PET-MAD-S 1.6 (machine-learned potential) predicts that SnPb2Si13 (space group P-42m) (+1.2% biaxial strain in the (001) plane) has a volume per atom of 23 Å3/atom.

PET-OMat-S (machine-learned potential) predicts that KNiRhCl6 (space group #163) has an enthalpy of formation of -1.1 eV atom⁻¹.

DFT-HSE06 gives Hf3SnC4 (space group Pm) a computed band-gap energy of 0.0 eV.

HISS gives NpAlGa (space group #191) (+2.4% biaxial strain in the (0001) plane) (remark: doubtful: the cells may be in different spin or electronic states, so their differences needn't come from the stated change) a total magnetic moment per atom of 1.4 μB/atom.

DFT (LDA) predicts that HgPbMn2Te4 (space group #12) has a total magnetic moment per atom of 1.1 μB/atom.

PET-OMat-S (machine-learned potential) predicts that SrEu3Mg4 (space group #123) has an incompressibility of 21 GPa.

HSE06+D3(BJ) gives C2N2S3 (space group Pnma) (on the lattice of C2N2Se3) (remark: without LO-TO splitting) a highest-frequency Γ mode without LO–TO splitting of 2266 cm-1.

PET-OMat-S (machine-learned potential) gives Co5AlSi4 (space group #123) a lowest optical-branch frequency at the BZ center (negative for an imaginary mode) of 79.31 cm-1.

PBEsol+DMFT gives VPt3 (space group #194) a largest lasting magnetic moment of any d shell in the paramagnetic regime of 0.654 μB, a largest instantaneous d-electron local moment of 1.971 μB and a quasiparticle mass enhancement of 1.301.

MACE-MPA-0 (machine-learned potential) gives V5Co (space group #65) a volume per atom of 13 Å3/atom.

LDA+U predicts that C14H24CoN2O15As4 (space group #15) (on the lattice of C14H24CoN2O15P4) has a total magnetic moment per atom of 0.1 μB/atom.

DFT-r2SCAN predicts that ordered Sc2Si0.5Ge0.5Se (space group #10) has a volume per atom of 21 Å3/atom.

DFT-PBEsol gives B2PAs (space group P3m1) a static k value of 10.

DFT-HSE06 predicts that MnV5B8 (space group #5) (-1.5% biaxial strain in the (100) plane, other dimensions held) has a mean density of states in a window of roughly ±0.4 eV centred on E_F of 0.235 states/eV per atom and a spin polarisation in the vicinity of the Fermi level of -0.37 %.

MGGAC gives C4H24Cl2N8NiO8Te4 (space group P-1) a total magnetic moment per atom of 0.0 μB/atom.

Experimentally, AgNCO (Cmcm) has a = 3.88, b = 10.752, c = 5.804 Å (crystal structure redetermination, on the paper's own axes) and a density of 4.107 g/cm³ (orthorhombic, single crystal, X-ray density, X-ray diffraction). r2SCAN+rVV10 gives AgNCO (space group #63) a unit-cell edge length a of 3.563 Å, a lattice parameter b of 10.99 Å, a unit-cell edge length c of 5.843 Å, a density of 4.352 g/cm³ and a mean nearest-neighbor separation of 1.435 Å.

DFT-PBEsol gives Ce2IrGe (space group #11) a mean density of states in a window of roughly ±0.2 eV centred on E_F of 2.289 states/eV per atom, a spin polarisation in the vicinity of the Fermi level of 23.75 % and a maximum atom-resolved spin moment of 0.226 μB.

SevenNet-0 (machine-learned potential) gives Pb2Hg3SeTe4 (space group #71) a volume per atom of 31 Å3/atom.

DFT-PBEsol predicts that Ba2FeCu3Ga10 (space group #8) has a mean density of states in a window of roughly ±0.4 eV centred on E_F of 0.392 states/eV per atom.

DFT-r2SCAN gives Nb3Se (space group #223) a computed band-gap energy of 0.0 eV.

DFT-HSE06 predicts that LuSiO (space group #166) (+2.25% shear strain between [11-20] and [1-100]) has a computed band-gap energy of 1.2 eV.

WC predicts that InBiS2 (space group #166) has an enthalpy of formation of -0.5 eV atom⁻¹.

DFT-r2SCAN gives BaVO2H (space group #123) a total magnetic moment per atom of 0.0 μB/atom.

DFT-PBEsol predicts that CrCo3Te4 (space group #215) has a computed band-gap energy of 0.0 eV.

OFR2 predicts that VAu (space group #123) has a volume per atom of 15 Å3/atom.

optB88-vdW predicts that PtPdNi2SiGe3 (space group #6) (-1.6% uniaxial strain along [001]) has a volume per atom of 15 Å3/atom.

SevenNet-0 (machine-learned potential) predicts that Mg2HfPO6 (space group #146) has a volume per atom of 12 Å3/atom.

DFT-HSE06 gives RuN4 (space group P-1) a mean density of states in a window of roughly ±0.2 eV centred on E_F of 0.017 states/eV per atom.

Experiment gives BN (hexagonal (layered), P63/mmc) a smallest direct gap of 6.42 eV (film, 300 K, photocurrent excitation spectroscopy). r2SCAN+rVV10 predicts that hexagonal boron nitride (-1.2% uniaxial strain along [1-100]) has a computed lowest direct band-gap energy E_dir of 4.177 eV.

In experiments on YN (Fm-3m), a = 4.877 Å (NaCl type, 296 K) and the density is 5.89 g/cm³ (X-ray density). DFT-r2SCAN gives B1 yttrium(III) nitride a unit-cell edge length a of 4.896 Å, a density of 5.824 g/cm³ and a mean nearest-neighbor separation of 2.448 Å.

PET-OMat-S (machine-learned potential) predicts that Co4Pd (space group I4/mmm) (+1.5% biaxial strain in the (100) plane) has a strain-induced change in total energy of 5.470 meV/atom and a direction-averaged in-plane stress σ_ip (positive for tension) of 4.867 GPa.

MACE-MPA-0 (machine-learned potential) predicts that Fe2AlB2 MAB phase has an enthalpy of formation of -0.4 eV atom⁻¹.